First-principles data

Within HSE06@PBE, GeSi$_{2}$O$_{6}$ [C2, No. 5] (+2% biaxial strain in the (001) plane) is found to have a theoretical smallest direct gap of 6.822 eV.
BiP [R3m] was studied in PBEsol (remark: doubtful: the gap is so narrow that the bands may be crossed or inverted), where its theoretical smallest direct gap equals 0.238 eV.
Within SCAN, HfZrO$_{4}$ [P$\bar{4}$m2, No. 115] (-1.6% uniaxial strain along [001]) is found to have a theoretical smallest direct gap of 4.737 eV.
Within LDA, Bi3SbTe6 [R3m] (-1.5% biaxial strain in the (0001) plane, other dimensions held) is found to have a theoretical smallest direct gap of 0.277 eV.
Within HSE06@PBE, a sheet of MoSSe (-1% biaxial strain in its plane) is found to have a theoretical smallest direct gap of 2.267 eV.
ZrSi$_{3}$O$_{8}$ [C2, No. 5] (+1.5% shear strain between [010] and [100]) was studied in HSE06@PBE, where its theoretical smallest direct gap equals 6.963 eV.
Al$_{2}$SeS [P$\bar{6}$m2, No. 187] was studied in r²SCAN+rVV10, where its theoretical smallest direct gap equals 2.682 eV.
Within GW (G0W0 from PBE), LaSc$_{4}$InN$_{6}$ [C2/m, No. 12] is found to have a theoretical smallest direct gap of 2.285 eV.
GaAl$_{2}$N$_{3}$ [P3m1, No. 156] (on the lattice of InAl2N3) was studied in r²SCANh, where its theoretical smallest direct gap equals 3.358 eV. Experimentally, GaAl2N3 (alloy, P63mc) has a band gap of 4.87 eV (film, optical transmittance and reflectance).
Within optB88-vdW, KLaSn$_{2}$O$_{6}$ [P4/mmm, No. 123] is found to have a theoretical smallest direct gap of 1.791 eV.
Sc$_{2}$InN$_{3}$ [Immm, No. 71] (at 2 GPa) was studied in r²SCAN+rVV10, where its theoretical smallest direct gap equals 2.048 eV.
SrMgSe$_{2}$ [R$\bar{3}$m, No. 166] (-0.75% biaxial strain in the (0001) plane) was studied in PBE, where its theoretical smallest direct gap equals 2.266 eV.
Within PBEsol, HfGeSi4N8 [Pm] (+1.5% uniaxial strain along [010]) is found to have a theoretical smallest direct gap of 2.898 eV.
WMoSSe$_{3}$ [P3m1, No. 156] (+2% uniaxial strain along [11-20]) was studied in LDA, where its theoretical smallest direct gap equals 1.022 eV.
Within HSE06@PBE, LaYNb$_{2}$O$_{8}$ [P2, No. 3] (+0.75% biaxial strain in the (100) plane) is found to have a theoretical smallest direct gap of 5.675 eV.
33R-SiC was studied in PBEsol+D3, where its theoretical smallest direct gap equals 3.009 eV. Measurements on SiC (3C, F-43m) find a smallest direct gap of 6.0 eV (298 K).
Pb2SnTiO6 [P4mm] (-2% uniaxial strain along [100]) was studied in LDA, where its theoretical smallest direct gap equals 2.094 eV.
Within GW (G0W0 from LDA), hexagonal diamond Si is found to have a theoretical smallest direct gap of 1.618 eV. Experimentally, Si (Fd-3m) has a smallest direct gap of 3.4 eV (298 K, at Γ).
MgZnO2 [P3m1] (-2.25% biaxial strain in the (0001) plane, other dimensions held) was studied in TPSS, where its theoretical smallest direct gap equals 2.013 eV. In experiments on MgZnO2 (alloy, P63mc), the band gap is 4.5 eV (film).
Mg4SnGeSi2N8 [P1] was studied in PBEsol, where its theoretical smallest direct gap equals 2.853 eV.
Within PBE0@PBE, CsAgO [Cmcm, No. 63] is found to have a theoretical smallest direct gap of 3.364 eV.
Within HSE06@PBE, Pb$_{4}$Sn$_{3}$Te$_{7}$ [C2/m, No. 12] is found to have a theoretical smallest direct gap of 0.652 eV.
SnGe$_{3}$O$_{8}$ [C2/m, No. 12] (-1% uniaxial strain along [001]) was studied in HSE06@PBE, where its theoretical smallest direct gap equals 3.432 eV.
WN2 [P63/mmc] was studied in r2SCAN, where its theoretical smallest direct gap equals 1.810 eV.
Within HSE06, WMoSe$_{3}$Te [P3m1, No. 156] is found to have a theoretical smallest direct gap of 1.170 eV.
SnGeSeTe [P4mm, No. 99] (+3% uniaxial strain along [100], other dimensions held) was studied in PBE, where its theoretical smallest direct gap equals 0.253 eV.
Within PBE+D3, In$_{3}$GaTe$_{2}$Se$_{2}$ [P3m1, No. 156] (-1.2% biaxial strain in the (0001) plane) is found to have a theoretical smallest direct gap of 0.190 eV.
Within r²SCAN0, CdSiN2 [P3m1] (on the lattice of ZnSiN2) is found to have a theoretical smallest direct gap of 2.229 eV.
Within PBE, Ba$_{2}$ZnBiSb [Ima2, No. 46] (-1.2% biaxial strain in the (100) plane) (remark: doubtful: the gap is so narrow that the bands may be crossed or inverted) is found to have a theoretical smallest direct gap of 0.371 eV.
BaTiO$_{3}$ [Pm$\bar{3}$m, No. 221] (on the lattice of SrTiO3) was studied in GW (G0W0 from PBE), where its theoretical smallest direct gap equals 3.296 eV. When unstrained BaTiO3 (Pm-3m) is measured, the band gap is 3.41 eV (thermal gap from high-temperature equilibrium conductivity (above 600 C), conductivity minimum vs PO2).
Within HSE06@PBE, In5Cl9 [R-3c] (at 1.5 GPa) is found to have a theoretical smallest direct gap of 3.498 eV.
In$_{2}$AlPAs$_{2}$ [Imm2, No. 44] (+3% shear strain between [010] and [001]) was studied in PBEsol, where its theoretical smallest direct gap equals 0.538 eV.